DFT results

PdIn2Se4 (R-3m) by r2SCAN+rVV10 → E_f -0.52 eV atom⁻¹
Cu2ZnO2 (No. 19) by r2SCAN+rVV10 → bulk modulus B_0 41 GPa
HgMn2UO6 (No. 146) by r2SCAN+U+rVV10 → magnetic moment per atom 0.00 μ_B/atom
Na3TbHfO5 (No. 14) by r²SCAN → volume 12.8 Å^3/atom
Mn9FeZnAl4B10 (No. 38) by GGA-PBEsol → volume 8.9 Å^3/atom
Zn2Ti2O5 (No. 36) by r2SCAN+U → E_f -2.54 eV atom⁻¹
Mg3WP4 (No. 2) by r2SCAN+rVV10 → volume 18.4 Å^3/atom
Hf4Zr3N (No. 176) by r²SCAN → volume 20.1 Å^3/atom
CrTi3Se6S2 (No. 12) by r2SCAN+rVV10 → rigidity modulus 23 GPa, Young's modulus (Y) 57 GPa
Ba3La2Sb4 (No. 14) by r²SCAN → E_f -1.39 eV atom⁻¹
NdHfAl2 (No. 57) by r²SCAN (remark: 4f moments left out; the magnetic order is undecided) → largest atom-resolved magnetic moment 0.11 Bohr magnetons, saturation magnetisation μ_0M_s 0.04 T, magnitude of the spin polarization at the Fermi level 20 %
PdIn2GeTe5 (No. 4) by r2SCAN+rVV10 → calculated band gap 0.00 eV
BeAl36F37 (No. 143), NSP calculation by r²SCAN → calculated band gap 0.00 eV
ordered Sc0.75In0.25N (No. 194) by r²SCAN → mass per unit volume 5.42 g/cm3, formation energy with respect to competing phases 134 meV/atom, energy of cohesion 5.73 eV atom⁻¹
V2O(PO4) (No. 15) by PBE0 → magnetic moment per atom 0.12 μ_B/atom; vs measured: VP0.5O2.5 (alloy, C2/c): saturation moment per atom 0.0775 μB (2 K, magnetisation)
LaMn3C (No. 166) by r²SCAN → E_f 0.18 eV atom⁻¹
TlRuO4 (No. 3) by r²SCAN → largest atom-resolved magnetic moment 1.41 Bohr magnetons, saturation magnetisation μ_0M_s 0.06 T, magnitude of the spin polarization at the Fermi level 66 %, energy advantage of parallel spin alignment over the best alternative arrangement -100 meV per magnetic atom
TiMo6Se2S6 (No. 148) by r²SCAN → volume 18.2 Å^3/atom
Ru3IrO8 (No. 71) by r²SCAN → E_f -1.14 eV atom⁻¹
Cu3PdO4 (Cmmm) by r2SCAN+U (remark: the magnetic order is undecided) → largest atom-resolved magnetic moment 0.67 Bohr magnetons, saturation magnetisation μ_0M_s 0.00 T, energy advantage of parallel spin alignment over the best alternative arrangement -23 meV per magnetic atom
KBaMnFeVO5(PO4) (No. 12) by r2SCAN+U → largest atom-resolved magnetic moment 3.96 Bohr magnetons, saturation magnetisation μ_0M_s 0.00 T, energy advantage of parallel spin alignment over the best alternative arrangement -79 meV per magnetic atom
Ti11CrAl6N6 (P31m) by r²SCAN → rigidity modulus 128 GPa, Young's modulus (Y) 305 GPa
Al2Ti3O5 (No. 147), NSP calculation by r2SCAN+U → volume 10.7 Å^3/atom
Y2Si (No. 139) by r²SCAN (remark: the magnetic order is undecided) → largest atom-resolved magnetic moment 0.19 Bohr magnetons, saturation magnetisation μ_0M_s 0.01 T, magnitude of the spin polarization at the Fermi level 3 %